First-principles data

Task: estimate the DFT (PBE) result for Co4NiSi10 (space group R-3m, no. 166) (-3% (10-10) biaxial strain).
Answer: strain perpendicular to the (10-10) plane 2.816 %

Task: estimate the DFT (PBE) result for α-gallium orthophosphate (space group P3_121, no. 152) (+1.5% equibiaxial strain in (0001), other strain components zero).
Answer: average nearest-neighbor distance ⟨dNN⟩ 1.597 angstrom, smallest first-neighbour distance of phosphorus 1.547 angstrom and largest P–ligand distance in the first coordination shell 1.548 angstrom

Task: estimate the r2SCAN meta-GGA result for SnGeO2 (space group P4/nmm, no. 129).
Answer: calculated energy band gap 0.56 eV

Q: What does DFT (PBEsol) give for HfZr3N4 (space group P-3m1, no. 164) (P-3m1 site ordering, fraction of unlike pairs = 25%)?
A: The heat of formation is -1.93 eV/atom.

Q: What does DFT (PBEsol) give for HfTiO4 (hafnium titanate) (space group P4/nbm, no. 125) (initialized in the P4/nbm phase)?
A: The calculated energy band gap is 3.03 eV.
As measured, HfTiO4 (orthorhombic, Pbcn) has an optical gap of 3.42 eV (nanostructure, nanocrystalline sputtered film, allowed indirect transition, optical transmission).

Q: What does PBE+D3(BJ) give for ZrMoS4 (space group P-6m2, no. 187) (-0.75% uniaxial deformation along [11-20]) (remark: doubtful)?
A: The D(E) averaged from about 0.2 eV below to about 0.2 eV above EF is 0.165 states/eV per atom.

Q: What does SevenNet-l3i5+D3(BJ) (machine-learned potential) give for Ba2Hf7S16 (space group R-3, no. 148)?
A: The Hill-averaged shear modulus GH is 32.42 GPa, the VRH Young's modulus is 85.74 GPa, the C11 is 130.3 GPa, the C12 is 62.60 GPa, the C13 is 58.10 GPa and the C33 is 109.5 GPa.

Task: estimate the DFT (PBEsol) result for O3-NaVS2 (space group R-3m) (remark: not the ground state).
Answer: volume 17.5 Å3/atom
Experimentally, NaVS2 (R3m) has a volume of 16.98 Å³/atom (diffraction).

Q: What does WC give for InN (space group F-43m)?
A: The volume is 15.9 Å3/atom.
As measured, InN (P63mc) has a volume of 15.39 Å³/atom (diffraction).

Q: What does RPBE give for a 2D slab of In2SeS (ε_biax = -1.5% in plane) (remark: doubtful)?
A: The EA is 4.07 eV.

Q: What does DFT (PBE) give for Zr2Mo2InTe8 (space group Imm2, no. 44) (+0.5% (001) biaxial strain)?
A: The net magnetization is 0.05 μB/atom.

Q: What does SevenNet-0+D3(BJ) (machine-learned potential) give for Cd2Zn5STe6 (space group R3m, no. 160)?
A: The heat of formation is -0.41 eV/atom.

Task: estimate the rVV10 result for SrSnSe2Te (space group R3m, no. 160).
Answer: density ρ 5.266 g/cc, average nearest-neighbor distance ⟨dNN⟩ 3.030 angstrom, a-axis length 4.376 angstrom, unit-cell parameter c 28.05 angstrom and mean bond length between the Sr site and its 3 nearest neighbours 3.027 angstrom

Q: What does r2SCAN meta-GGA give for Ti2Sn3O10 (space group Cmm2, no. 35)?
A: The calculated Eg^dir is 2.341 eV.

Task: estimate the DFT (PBEsol) result for Mn5O8 (space group C2/m, no. 12) (remark: doubtful: this method may have relaxed the cell to another structure than the given one).
Answer: smallest first-neighbour distance of oxygen 1.860 angstrom and largest O–ligand distance in the first coordination shell 2.079 angstrom

Q: What does MACE-MPA-0 (machine-learned potential) give for Pb2LaNbO6 (space group Fm-3m, no. 225)?
A: The volume is 16.3 Å3/atom.

Task: estimate the r2SCAN meta-GGA result for Zr3Ge3N8 (space group C2, no. 5).
Answer: harmonic mean of the directional hole effective masses 1.050 m_e

Task: estimate the HSE06@PBE result for Ge4SSe3 (space group Pm, no. 6) (+0.5% (001) biaxial strain).
Answer: calculated Eg^dir 1.609 eV

Q: What does HSE06 hybrid DFT give for cubic perovskite calcium titanium oxide?
A: The calculated Eg^dir is 3.828 eV.
Measurements on CaTiO3 (orthorhombic perovskite, Pnma) find a smallest direct gap of 3.5 eV (Gamma-Gamma, approximate).

Task: estimate the rev-vdW-DF2 result for NbGe2Sb (space group P3m1, no. 156) (same cell size and shape as VGe2Sb).
Answer: D(E) averaged from about 0.4 eV below to about 0.4 eV above EF 0.589 states/eV per atom

Task: estimate the r2SCAN meta-GGA result for rutile (titania).
Answer: lowest optical-branch frequency at the BZ center (negative for an imaginary mode) 109.6 cm⁻¹

Task: estimate the PW91 result for HgZn4S5 (space group R3m).
Answer: heat of formation -0.72 eV/atom

Q: What does DFT (PBE) give for SrPbTi2O6 (space group Pmm2, no. 25) (at p = 8 GPa)?
A: The largest Ti–ligand distance in the first coordination shell is 1.972 angstrom and the dilatation ΔV/V is -14.04 %.

Task: estimate the r2SCAN meta-GGA result for ZrSnS2Se2 (space group P3m1, no. 156).
Answer: harmonic mean of the directional hole effective masses 0.353 m_e

Task: estimate the AM05 result for C15 ZrV2 (+1.2% (001) biaxial strain).
Answer: volume 16.1 Å3/atom
Measurements on unstrained ZrV2 (Fd-3m) find a volume of 17.09 Å³/atom (diffraction).

Task: estimate the HSE06 hybrid DFT result for SnGeO4 (space group P-42_1m, no. 113).
Answer: calculated energy band gap 2.86 eV

Task: estimate the r2SCAN meta-GGA result for hcp La (space group P63/mmc) (+1.6% biaxial strain in the (0001) plane).
Answer: strain perpendicular to the (0001) plane -0.799 %

Q: What does SevenNet-0 (machine-learned potential) give for Zn2HfSnO6 (space group R3, no. 146)?
A: The heat of formation is -2.11 eV/atom.

Task: estimate the optB88-vdW result for TlGaSeTe (space group R3m).
Answer: volume 31.7 Å3/atom

Task: estimate the DFT (PBE) result for NiAs-type MnSe (space group P63/mmc) (+2% biaxial strain in the (0001) plane) (remark: without LO-TO splitting).
Answer: highest phonon wavenumber at q = 0 (without LO–TO splitting) 188 cm⁻¹

Task: estimate the GFN1-xTB (tight binding) result for GeSn2 (space group I-4m2) (remark: without LO-TO splitting).
Answer: highest phonon wavenumber at q = 0 (without LO–TO splitting) 226 cm⁻¹

Q: What does DFT (PBE) give for Zn2GeP2Br2 (space group C2, no. 5)?
A: The mean bond length between the Br site and its 3 nearest neighbours is 2.734 angstrom.